DFT results

SiGe₃O₈ in C2 (under uniaxial strain of +3% in the [100] direction) was studied in PBEsol, where its unit-cell edge length a equals 7.278 Å, its unit cell dimension b equals 7.015 Å, its unit cell dimension c equals 7.066 Å, its D_calc equals 3.442 g/cm³, its average nearest-neighbor distance equals 1.700 Å and its shortest O–neighbor distance in the first coordination shell equals 1.628 Å.
Hf₂ZrTiO₈ in P4̄m2 ((001)-plane biaxial strain: +1.6%) was studied in PET-OMAD-S (machine-learned potential), where its total energy per atom referenced to zero strain equals 5.805 meV per atom and its mean biaxial stress (tension positive) equals 4.356 GPa.
BaPbZrNbO₆ in F4̄3m was studied in SevenNet-l3i5 (machine-learned potential) (remark: without LO-TO splitting), where its highest optical phonon frequency at Γ equals 726 cm-1.
Experimentally, Li2ZrTeO6 (R3) has a volume of 10.70 Å³/atom (diffraction). Li₂ZrTeO₆ in R3 was studied in LDA+SOC, where its atomic volume equals 10.4 A^3/atom.
gamma-titanium monohydride in P4₂/mmc was studied in PBE, where its D(E) averaged from about 0.2 eV below to about 0.2 eV above E_F equals 0.586 states/eV per atom and its average electron speed at the Fermi level equals 2.447 10⁵ m/s.
Within PBE, Ba2VRuO6 in P4/mmm (+3.6% shear strain between [100] and [001]) is found to have a D(E) averaged from about 0.2 eV below to about 0.2 eV above E_F of 0.339 states/eV per atom, a maximum atom-resolved spin moment of 0.750 μ_B, a total energy per atom referenced to zero strain of 5.224 meV per atom and a stress in shear of 3.636 GPa.
As measured, CdF2 (Fm-3m) at ambient pressure has a highest zone-centre phonon of 315 cm⁻¹ (300 K, Raman scattering). Within PBEsol, cadmium difluoride (CdF₂) in P4₂/mnm (at 2.5 gigapascals) (remark: without LO-TO splitting) is found to have a highest optical phonon frequency at Γ of 473 cm-1.
In the lab, ZrO2 (P42/nmc) shows a volume of 11.16 Å³/atom (diffraction). zirconium oxide (ZrO₂) in P4₂/nmc was studied in LDA, where its atomic volume equals 10.8 A^3/atom.
Rh₄NiGa₂Sb in Pbam was studied in PBE, where its unit-cell edge length a equals 5.568 Å, its unit cell dimension b equals 10.50 Å and its unit cell dimension c equals 4.039 Å.
cubic RbPbBr3 in Pm-3m was studied in LDA, where its E_f equals -1.48 eV per atom.
GeTiO3 in Pm-3m was studied in SCAN (remark: doubtful), where its orientationally averaged effective hole mass (harmonic average) equals 1.450 m₀.
Within PBEsol, WTeO₆ in P4/mmm is found to have an atomic volume of 13.6 A^3/atom.
YGaAl₂N₄ in P3m1 was studied in rSCAN, where its atomic volume equals 12.4 A^3/atom.
BAlN2 in P3m1 was studied in LDA, where its D_calc equals 3.409 g/cm³, its average nearest-neighbor distance equals 1.629 Å, its unit-cell edge length a equals 2.827 Å, its unit cell dimension c equals 4.632 Å and its mean distance between the boron site and the 4 closest atoms equals 1.662 Å.
Within MACE-MPA-0 (machine-learned potential), ScBiFe₂O₆ in R3 (remark: without LO-TO splitting) is found to have a highest optical phonon frequency at Γ of 569 cm-1.
Within PBE+D4, BAlAsSb in P3m1 (remark: without LO-TO splitting) is found to have a highest optical phonon frequency at Γ of 588 cm-1.